Computed values

ZnTe, +1% [111] uniaxial strain
functional: DFT-PBEsol
modulus of rigidity (Hill average): 24.10 GPa
E_VRH: 62.37 GPa
strain energy: 0.374 meV atom⁻¹
Poisson's ratio ν_H in the Hill approximation: 0.294
polycrystalline P-wave velocity: 3.802 km s⁻¹
experiment: unstrained ZnTe (F-43m): shear modulus = 23.5 GPa, Young's modulus = 60 GPa (polycrystal, 298 K), Poisson's ratio = 0.3 (isotropic average of measured elastic constants), longitudinal speed of sound = 3.8 km/s (298 K)

ordered ScSb0.75P0.25 (space group Pm-3m, cubic)
functional: PET-OMAD-S (machine-learned potential)
modulus of rigidity (Hill average): 39.30 GPa
E_VRH: 99.90 GPa
max. Γ phonon freq. (computed cell): 249.5 cm-1
E_mix (ref. ScSb and ScP, both Fm-3m): 87.47 meV atom⁻¹
Poisson's ratio ν_H in the Hill approximation: 0.271
polycrystalline P-wave velocity: 4.901 km s⁻¹

ordered PbTe0.5Se0.5 (space group P4/mmm, tetragonal)
functional: DFT-PBEsol
modulus of rigidity (Hill average): 27.81 GPa
E_VRH: 70.24 GPa
max. Γ phonon freq. (computed cell): 101.1 cm-1
Poisson's ratio ν_H in the Hill approximation: 0.263
polycrystalline P-wave velocity: 3.223 km s⁻¹
shear sound speed (polycrystalline): 1.829 km s⁻¹

ordered Zr0.75Hf0.25 (space group Pm-3m, cubic)
functional: PET-OMAD-S (machine-learned potential)
modulus of rigidity (Hill average): 11.89 GPa
E_VRH: 34.14 GPa
C11: 89.12 GPa
C12: 88.66 GPa
C44: 38.53 GPa
Poisson's ratio ν_H in the Hill approximation: 0.436

ordered InP0.5As0.5 (space group P3m1, trigonal)
functional: PET-OMAD-S (machine-learned potential)
modulus of rigidity (Hill average): 26.98 GPa
E_VRH: 70.22 GPa
C11: 96.31 GPa
C12: 44.51 GPa
C13: 34.01 GPa
C33: 112.1 GPa

Sr2Bi (space group I4/mmm, tetragonal)
functional: DFT-PBEsol
modulus of rigidity (Hill average): 19.72 GPa
E_VRH: 47.68 GPa
C11: 47.65 GPa
C12: 12.72 GPa
C13: 13.82 GPa
C33: 74.48 GPa

PdZnF6 (space group R-3, rhombohedral)
functional: DFT-PBEsol
modulus of rigidity (Hill average): 27.22 GPa
E_VRH: 66.38 GPa
C11: 64.45 GPa
C12: 7.08 GPa
C13: 37.84 GPa

ordered MgTe0.5Se0.5 (space group Cm, monoclinic)
functional: PET-OMAD-S (machine-learned potential)
modulus of rigidity (Hill average): 12.13 GPa
E_VRH: 32.93 GPa
max. Γ phonon freq. (computed cell): 288.1 cm-1
E_mix (ref. MgTe and MgSe, both P63mc): 16.9 meV atom⁻¹
Poisson's ratio ν_H in the Hill approximation: 0.357
polycrystalline P-wave velocity: 3.905 km s⁻¹

B1 ZnO
functional: DFT-PBE
modulus of rigidity (Hill average): 58.53 GPa
E_VRH: 157.1 GPa
C11: 213.6 GPa
C12: 141.8 GPa
C44: 81.16 GPa
experiment: ZnO (P63mc): shear modulus = 45.6 GPa (polycrystal, 298 K); ZnO (hexagonal, P63mc): Young's modulus = 122 GPa (293 K, polycrystal average from single-crystal data)

Pd, at 4 GPa
functional: PET-OMAD-S (machine-learned potential)
modulus of rigidity (Hill average): 38.08 GPa
E_VRH: 108.0 GPa
C11: 237.3 GPa
C12: 209.4 GPa
C44: 72.52 GPa
Poisson's ratio ν_H in the Hill approximation: 0.418
experiment: Pd (Fm-3m) at ambient pressure: Young's modulus = 117 GPa (cold worked), C11 = 227.1 GPa (single crystal, 300 K), C12 = 177.1 GPa (single crystal, 293 K, ultrasonic), C44 = 71.7 GPa (single crystal, 300 K, adiabatic); Pd (fcc, Fm-3m) at ambient pressure: shear modulus = 50 GPa (298 K, annealed), Poisson's ratio = 0.394

ordered Mg0.5Zn0.5Se (space group P3m1, trigonal)
functional: PET-OMAD-S (machine-learned potential)
modulus of rigidity (Hill average): 17.71 GPa
E_VRH: 47.81 GPa
C11: 78.49 GPa
C12: 43.62 GPa
C13: 35.54 GPa
C33: 92.76 GPa

KCl
functional: DFT-PBE
modulus of rigidity (Hill average): 9.20 GPa
E_VRH: 23.22 GPa
C11: 36.21 GPa
C12: 6.33 GPa
C44: 6.58 GPa
Poisson's ratio ν_H in the Hill approximation: 0.262
experiment: shear modulus = 10 GPa (cubic, 293 K, polycrystal average from single-crystal data), Young's modulus = 24.25 GPa (NaCl structure, polycrystal, 298 K, Voigt-Reuss-Hill average of single-crystal constants, from single-crystal elastic constants), C11 = 39.8 GPa (rock-salt, single crystal, 293 K), C12 = 6.6 GPa (single crystal, 300 K), C44 = 6.31 GPa (NaCl type, single crystal, 298 K, adiabatic), Poisson's ratio = 0.29 (rocksalt)

half-Heusler HfNiSn (space group F-43m, cubic)
functional: PET-OMAD-S (machine-learned potential)
modulus of rigidity (Hill average): 70.10 GPa
E_VRH: 176.7 GPa
C11: 234.7 GPa
C12: 66.71 GPa
C44: 62.10 GPa
Poisson's ratio ν_H in the Hill approximation: 0.260
experiment: shear modulus = 65.9 GPa (half-Heusler, isotropic polycrystal, printed as c44, RUS), Young's modulus = 161.1 GPa (half-Heusler, polycrystal, hot-pressed, RUS), Poisson's ratio = 0.223 (half-Heusler, polycrystal, hot-pressed)

geikielite (MgTiO3) (space group R-3, rhombohedral)
functional: DFT-PBEsol
modulus of rigidity (Hill average): 89.96 GPa
E_VRH: 230.5 GPa
C11: 331.6 GPa
C12: 144.8 GPa
C13: 93.59 GPa

CaO
functional: DFT-PBEsol
modulus of rigidity (Hill average): 80.12 GPa
E_VRH: 195.3 GPa
C11: 230.0 GPa
C12: 58.69 GPa
C44: 76.62 GPa
max. Γ phonon freq. (computed cell): 385.8 cm-1
experiment: shear modulus = 81.2 GPa (cubic), Young's modulus = 181 GPa (polycrystal, 273 K), C11 = 222 GPa (298 K), C12 = 59 GPa (NaCl type, single crystal, 298 K, adiabatic), C44 = 81 GPa (NaCl type, single crystal, 298 K)

cubic BaF2, at 8 GPa
functional: PET-OMAD-S (machine-learned potential)
modulus of rigidity (Hill average): 18.84 GPa
E_VRH: 53.07 GPa
C11: 119.1 GPa
C12: 85.65 GPa
C44: 20.39 GPa
Poisson's ratio ν_H in the Hill approximation: 0.409
experiment: BaF2 (Fm-3m) at ambient pressure: Young's modulus = 65.6 GPa (295 K, Hill average of single-crystal elastic constants), C44 = 25.68 GPa (single crystal, 298 K); BaF2 (cubic, Fm-3m) at ambient pressure: C11 = 89.5 GPa (single crystal, 298 K, adiabatic), Poisson's ratio = 0.31 (polycrystal, 293 K); BaF2 (fluorite, Fm-3m) at ambient pressure: shear modulus = 25.5 GPa (298 K, Hill average, pulse superposition); BaF2 (frankdicksonite, Fm-3m) at ambient pressure: C12 = 41 GPa (single crystal, 298 K)

CoRuAl2 (space group P4/mmm, tetragonal)
functional: PET-OMAD-S (machine-learned potential)
modulus of rigidity (Hill average): 114.8 GPa
E_VRH: 287.3 GPa
max. Γ phonon freq. (computed cell): 414.9 cm-1
E_mix (ref. RuAl and CoAl, both Pm-3m): -15.21 meV atom⁻¹
Poisson's ratio ν_H in the Hill approximation: 0.251
polycrystalline P-wave velocity: 6.906 km s⁻¹

Ag2CuAl (space group P3m1)
functional: PET-OMat-S (machine-learned potential)
modulus of rigidity (Hill average): 24.14 GPa
E_VRH: 66.95 GPa
C11: 127.9 GPa
C12: 90.04 GPa
C13: 71.96 GPa
C33: 166.6 GPa

layered LiRhO2
functional: DFT-PBEsol
modulus of rigidity (Hill average): 50.70 GPa
E_VRH: 134.7 GPa
C11: 259.7 GPa
C12: 121.8 GPa
C13: 75.19 GPa

Na2LiCo3O6 (space group C2/m, monoclinic)
functional: DFT-PBEsol
modulus of rigidity (Hill average): 91.33 GPa
E_VRH: 228.8 GPa
max. Γ phonon freq. (computed cell): 593.7 cm-1
E_mix (ref. LiCoO2 and NaCoO2, both R-3m): 20.41 meV atom⁻¹
Poisson's ratio ν_H in the Hill approximation: 0.253
polycrystalline P-wave velocity: 7.375 km s⁻¹

cubic RuSe2
functional: PET-OMAD-S (machine-learned potential)
modulus of rigidity (Hill average): 100.9 GPa
E_VRH: 245.4 GPa
C11: 314.2 GPa
C12: 58.90 GPa
C44: 86.13 GPa
Poisson's ratio ν_H in the Hill approximation: 0.216

NbZr2CN2 (space group I4mm)
functional: MACE-MPA-0 (machine-learned potential)
modulus of rigidity (Hill average): 134.7 GPa
E_VRH: 345.3 GPa
C11: 449.6 GPa
C12: 216.5 GPa
C13: 131.9 GPa
C33: 515.1 GPa

defect chalcopyrite ZnGa2Se4 (space group I-4, tetragonal)
functional: DFT-PBEsol
modulus of rigidity (Hill average): 26.29 GPa
E_VRH: 65.50 GPa
C11: 63.53 GPa
C12: 30.07 GPa
C13: 33.07 GPa

GaBP2 (space group P-4m2, tetragonal)
functional: DFT-PBEsol
modulus of rigidity (Hill average): 83.97 GPa
E_VRH: 203.3 GPa
max. Γ phonon freq. (computed cell): 675.3 cm-1
Poisson's ratio ν_H in the Hill approximation: 0.211
polycrystalline P-wave velocity: 7.742 km s⁻¹
shear sound speed (polycrystalline): 4.686 km s⁻¹

LiMgN (space group F-43m)
functional: DFT (LDA)
modulus of rigidity (Hill average): 92.76 GPa
E_VRH: 218.6 GPa
C11: 287.8 GPa
C12: 25.99 GPa
C44: 73.46 GPa

Ni3SnIn2 (space group P-6m2, hexagonal)
functional: MACE-MPA-0 (machine-learned potential)
modulus of rigidity (Hill average): 48.68 GPa
E_VRH: 124.7 GPa
C11: 159.9 GPa
C12: 71.81 GPa
C13: 48.44 GPa
C33: 196.4 GPa

BaAlSiH (space group P3m1, trigonal), -2.4% [0001] uniaxial strain
functional: DFT-PBEsol
modulus of rigidity (Hill average): 43.12 GPa
E_VRH: 102.8 GPa
C11: 140.1 GPa
C12: 32.93 GPa
C13: 31.06 GPa

L12 LaPd3 (space group Pm-3m, cubic)
functional: PET-OMAD-S (machine-learned potential)
modulus of rigidity (Hill average): 114.4 GPa
E_VRH: 295.3 GPa
C11: 309.6 GPa
C12: 197.5 GPa
C44: 183.7 GPa
max. Γ phonon freq. (computed cell): 220.4 cm-1

α-BeSO4
functional: DFT-PBEsol
modulus of rigidity (Hill average): 33.32 GPa
E_VRH: 74.03 GPa
C11: 80.99 GPa
C12: -22.36 GPa
C13: 24.91 GPa

TiSiO4 (space group I-4m2, tetragonal)
functional: rigid-ion Morse (force field)
modulus of rigidity (Hill average): 34.41 GPa
E_VRH: 93.36 GPa
C11: 132.6 GPa
C12: 96.38 GPa
C44: 52.79 GPa
Poisson's ratio ν_H in the Hill approximation: 0.356

delafossite CuInO2 (space group R-3m)
functional: DFT-PBEsol
modulus of rigidity (Hill average): 37.27 GPa
E_VRH: 102.5 GPa
C11: 179.8 GPa
C12: 78.69 GPa
C13: 109.6 GPa

TlBiS2 (space group R-3m, rhombohedral), at 4 GPa
functional: PET-OMAD-S (machine-learned potential)
modulus of rigidity (Hill average): 25.92 GPa
E_VRH: 68.37 GPa
C11: 103.2 GPa
C12: 37.77 GPa
C13: 52.70 GPa
C33: 75.75 GPa